| Compound | Symmetry | Functional | Remark | Result | measured |
|---|---|---|---|---|---|
| C15 TiCr<sub>2</sub> | - | r2SCAN meta-GGA | - | formation energy 0.08 eV/atom | - |
| Hf3Rh5 | Pbam | r2SCAN meta-GGA | - | formation energy -0.94 eV/atom | - |
| monoclinic Cs<sub>2</sub>PtP<sub>2</sub> | C2/m | r2SCAN meta-GGA | - | formation energy -0.54 eV/atom | - |
| orthorhombic BaIn<sub>2</sub>Te<sub>4</sub> | Cccm | r2SCAN+rVV10 | - | shear elastic modulus 14 GPa; Young modulus 36 GPa | - |
| tetragonal LuNiP | I4<sub>1</sub>md | r2SCAN meta-GGA | - | D<sub>calc</sub> 9.20 g/cc; energy of cohesion 5.40 eV/atom; total density of states (TDOS) at E<sub>F</sub> 0.46 per eV per atom | - |
| monoclinic V<sub>6</sub>SeS<sub>11</sub> | Pm | r2SCAN+rVV10 | the magnetic order is undecided | magnetic moment 0.00 μ_B/atom | - |
| cubic CsMgSb | P2<sub>1</sub>3 | HSE06 hybrid DFT | - | calculated band gap 1.49 eV | - |
| orthorhombic CsLuSiS<sub>4</sub> | P2<sub>1</sub>2<sub>1</sub>2<sub>1</sub> | HSEsol | - | magnetic moment 0.00 μ_B/atom | - |
| monoclinic calcium titanium silicate | C2/c | r2SCAN meta-GGA | - | calculated smallest direct gap 3.58 eV | - |
| rhombohedral nickel dihydroxide | R-3m | r2SCAN+rVV10 | - | max. atomic moment 1.67 μ_B; volume magnetization μ<sub>0M</sub> 0.00 T; magnetic energy difference ΔE = E<sub>other</sub> − E<sub>FM</sub> (lowest-energy other order) -2 meV per magnetic atom | Ni(OH)2 (beta, brucite type, P-3m1): ordered moment 2 μB (powder, for Ni, neutron diffraction) |
| monoclinic KCr<sub>5</sub>Te<sub>4</sub>Se<sub>4</sub> | C2/m | r2SCAN meta-GGA | - | formation energy -0.73 eV/atom | - |
| KFeF3 | R-3m | r2SCAN meta-GGA | - | magnetic moment 0.00 μ_B/atom | - |